## rhombohedral Ba3SeO6 (space group R-3)
AM05 results
theoretical minimum direct energy gap: 2.977 eV

## RuCo3NiAg3 (space group P1), P1 order with 47% unlike pairs
DFT-PBEsol results
magnetization M: 0.76 Bohr magnetons per atom

## orthorhombic Cu2MnTiS4 (space group Fmm2), constrained to the Cu2MnZrS4 lattice
DFT-PBEsol results
harmonic mean of the directional hole effective masses: 0.925 mₑ
Hill-averaged shear modulus GH: 20.37 GPa
VRH Young's modulus: 55.39 GPa
largest local spin magnetic moment μ_spin: 4.015 μB
Hill-averaged Poisson ratio: 0.360
longitudinal sound velocity vl (polycrystalline): 4.928 km/s

## orthorhombic Hf2ZrCo (space group Cmc2_1), -2.4% axial strain in the [100] direction
DFT-r2SCAN results
average volume per atom: 19.1 Å³ per atom

## A15 Nb3Pt (space group Pm-3n)
DFT-r2SCAN results
average volume per atom: 17.3 Å³ per atom
measured: volume = 17.13 Å³/atom (diffraction)

## cubic GeS (germanium(II) sulfide) (space group Fm-3m), constrained to the GeSe lattice
DFT-r2SCAN results
mean nearest-neighbour (NN) spacing: 2.808 Å
average distance from the S site to its 6 nearest neighbors: 2.808 Å

## tetragonal LaPt4Al2 (space group I4/mmm)
DFT (LDA) results
remark: doubtful: it includes the strain energy of another functional's geometry
heat of formation: -0.93 eV per atom

## trigonal YSc4AlN6 (space group P3m1)
MACE-MPA-0 (machine-learned potential) results
bulk modulus: 189 GPa

## triclinic SrMoW5S8 (space group P1), external pressure of 15 GPa
DFT (LDA) results
density of states N(E) averaged over approximately EF ± 0.4 eV: 0.435 states/eV per atom

## orthorhombic Co5Al7 (space group Amm2), sheared by +1.5% between the [100] and [010] axes
DFT-PBEsol results
magnetization M: 0.06 Bohr magnetons per atom

## tetragonal Sr4CuAuBi2 (space group P4/mmm)
DFT-PBEsol results
C44: 19.00 GPa
Hill-averaged Poisson ratio: 0.256
longitudinal sound velocity vl (polycrystalline): 3.108 km/s
vt (polycrystal): 1.781 km/s
θD from elastic constants: 189.1 K

## monoclinic Ti2P2O9 (space group P2_1/c)
DD-RSH-CAM results
theoretical band-gap energy: 7.43 eV

## triclinic C17H15NO4 (space group P1)
r2SCAN+D4 results
theoretical minimum direct energy gap: 2.708 eV

## tetragonal TmMn2Sn2 (space group I4/mmm), constrained to the TmMn2Ge2 lattice
LDA+U results
density of states N(E) averaged over approximately EF ± 0.2 eV: 1.007 states/eV per atom
spin polarization near EF: -39.53 %
largest local spin magnetic moment μ_spin: 1.778 μB

## tetragonal Cs2ZrClBr5 (space group I4mm)
DFT-HSE06 results
theoretical minimum direct energy gap: 3.951 eV

## tetragonal Ir4Cu3Al (space group I4/mmm)
DFT-r2SCAN results
C33: 306.4 GPa
C44: 153.5 GPa
Hill-averaged Poisson ratio: 0.342
longitudinal sound velocity vl (polycrystalline): 4.905 km/s
vt (polycrystal): 2.402 km/s
θD from elastic constants: 341.3 K

## orthorhombic MgHg2Zn3Te6 (space group Pmm2), external pressure of 1 GPa
GLLB-SC results
theoretical band-gap energy: 1.12 eV

## SrCaP4 (space group C2), at 3 GPa
DFT-PBEsol results
remark: doubtful: the k-mesh, or the interpolation on it, may be too coarse
density of states N(E) averaged over approximately EF ± 0.2 eV: 0.255 states/eV per atom

## trigonal ordered Hf0.5Ti0.5SSe (space group P-3m1), (0001)-plane biaxial strain: -0.5%
r2SCAN+D3(BJ) results
average volume per atom: 21.8 Å³ per atom

## orthorhombic iron disulphide, +1.2% axial strain in the [010] direction
DFT-PBEsol results
average volume per atom: 13.1 Å³ per atom
measured: unstrained FeS2 (Pnnm): volume = 13.61 Å³/atom (diffraction)

## hexagonal ordered Ti1.5Zr0.5BiP (space group P-6m2), external pressure of 5 GPa
DFT-r2SCAN results
volume change: -4.051 %

## monoclinic Ta2CrTe6 (space group C2/m)
DFT-HSE06 results
density of states N(E) averaged over approximately EF ± 0.2 eV: 0.301 states/eV per atom
spin polarization near EF: 35.23 %
largest local spin magnetic moment μ_spin: 3.388 μB

## Fe4CoSe8 (space group C2/m)
PET-OMat-S (machine-learned potential) results
lowest optical phonon frequency at Γ (imaginary shown as negative): 69.94 cm-1

## V5Al4 (space group I4/mmm), -1% biaxial strain in the (110) plane
DFT-r2SCAN results
relative change in the (110) interplanar spacing: 0.764 %

## tetragonal In4NSb3 (space group I-42m)
PET-OMAD-S (machine-learned potential) results
C44: 27.68 GPa
Hill-averaged Poisson ratio: 0.321
longitudinal sound velocity vl (polycrystalline): 3.668 km/s
vt (polycrystal): 1.883 km/s
θD from elastic constants: 205.7 K

## trigonal Ca2H3Br (space group P-3m1)
DFT (LDA) results
average volume per atom: 13.8 Å³ per atom

## tetragonal W2RuPt9 (space group P4/mmm)
DFT-PBEsol results
density of states N(E) averaged over approximately EF ± 0.4 eV: 1.156 states/eV per atom
Hill-averaged shear modulus GH: 111.2 GPa
VRH Young's modulus: 297.0 GPa
C11: 403.6 GPa
C12: 247.0 GPa
C13: 249.3 GPa

## tetragonal TiNi2Zn (space group P4/mmm)
DFT-HSE06 results
C13: 138.2 GPa
C33: 159.5 GPa
C44: 70.71 GPa
Hill-averaged Poisson ratio: 0.361
longitudinal sound velocity vl (polycrystalline): 5.341 km/s
vt (polycrystal): 2.493 km/s

## Ti3MoRu3Co (space group P4mm)
DFT-r2SCAN results
remark: doubtful
average volume per atom: 14.2 Å³ per atom

## orthorhombic YTaO4 (yttrium orthotantalate) (space group Cmc2_1), -1.5% axial strain in the [001] direction
DFT-PBEsol results
harmonic mean of the directional hole effective masses: 2.009 mₑ
E(ε) − E(0): 2.018 meV per atom
uniaxial stress (+ tensile, − compressive): -3.075 GPa

## monoclinic TiVPtS6 (space group Cm), (010)-plane biaxial strain: -3%
rev-vdW-DF2 results
theoretical band-gap energy: 0.00 eV

## YScTl2Se4 (space group P2/m)
PET-OMat-S (machine-learned potential) results
heat of formation: -1.33 eV per atom